At the r²SCAN level, VAg2 (Cmcm) (remark: not the ground state; doubtful) shows a mean atomic volume of 16.8 Å³/atom.

According to MACE-MPA-0 (machine-learned potential), Au2CuAl3 (P-3m1) has a mean atomic volume of 15.7 Å³/atom.

According to PBEsol+D3(BJ), CaCu4In (F-43m) has a mean atomic volume of 14.5 Å³/atom.

At the PET-OMat-S (machine-learned potential) level, L12 AuPd3 shows a mean atomic volume of 15.9 Å³/atom.

According to r²SCAN, AgZnInSe3 (Cm) has a mean atomic volume of 26.2 Å³/atom.

According to GGA-PBEsol, TaNb3Pd8 (C2/m) has a mean atomic volume of 15.3 Å³/atom.

At the MACE-MPA-0 (machine-learned potential) level, SrAgZn2Al (Imm2) shows a mean atomic volume of 21.8 Å³/atom.

At the HSE level, TiMo3 (Immm) shows a mean atomic volume of 15.4 Å³/atom.

At the r²SCAN level, TaTiW6 (Cmmm) shows a mean atomic volume of 16.0 Å³/atom.

At the GGA-PBEsol level, La6BiAsO12 (R-3) shows a mean atomic volume of 17.0 Å³/atom.

At the TPSS level, CaF2-type PtGa2 (-1% uniaxial strain along [001]) shows a mean atomic volume of 17.6 Å³/atom. When unstrained PtGa2 (Fm-3m) is measured, the volume is 17.21 Å³/atom (diffraction).

According to PET-MAD-S 1.6 (machine-learned potential), RbNbO3 (R3m) has a mean atomic volume of 13.8 Å³/atom. As measured, RbNbO3 (P-1) has a volume of 17.27 Å³/atom (diffraction).

According to GGA-PBEsol, kesterite Cu2ZnSnSe4 (I-4) has a mean atomic volume of 22.6 Å³/atom. In the lab, Cu2ZnSnSe4 (I-42m) shows a volume of 22.93 Å³/atom (diffraction).

At the PET-OMAD-S (machine-learned potential) level, TiIrRhIn (I-4m2) (+1% biaxial strain in the (001) plane) shows a mean atomic volume of 15.5 Å³/atom.

According to r2SCAN+SOC, Hf2ZrTi3N6 (C2/m) (+1.6% uniaxial strain along [100]) has a mean atomic volume of 10.7 Å³/atom.

At the r²SCAN level, TiMoRu3Ni3 (P4mm) shows a mean atomic volume of 12.8 Å³/atom.

At the HSEsol level, rock-salt ZrN (Fm-3m) (+1.2% uniaxial strain along [001]) shows a mean atomic volume of 11.8 Å³/atom. In the lab, unstrained ZrN (Fm-3m) shows a volume of 11.99 Å³/atom (diffraction).

At the GGA-PBEsol level, defect chalcopyrite CdIn2Te4 (I-4) (at 1 GPa) shows a mean atomic volume of 33.3 Å³/atom. In the lab, CdIn2Te4 (I-4) at ambient pressure shows a volume of 34.10 Å³/atom (diffraction).

At the GFN1-xTB (tight binding) level, Ga3AlN4 (P-43m) (-0.8% uniaxial strain along [001]) shows a mean atomic volume of 12.7 Å³/atom.

According to PET-OMat-S (machine-learned potential), Al2BP2As (I-4m2) (-1% uniaxial strain along [100]) has a mean atomic volume of 18.2 Å³/atom.

At the OFR2 level, RuIr2Cu (P4/mmm) shows a mean atomic volume of 13.3 Å³/atom.

At the SevenNet-0+D3(BJ) (machine-learned potential) level, WSTe (R3m) (-1% biaxial strain in the (0001) plane) shows a mean atomic volume of 19.9 Å³/atom.

According to MACE-MPA-0 (machine-learned potential), sphalerite-type CdTe (-0.8% uniaxial strain along [110]) has a mean atomic volume of 36.7 Å³/atom. Measurements on unstrained CdTe (F-43m) find a volume of 34.01 Å³/atom (diffraction).

According to rev-vdW-DF2, Cs2TaSBr5 (I4mm) has a mean atomic volume of 34.1 Å³/atom.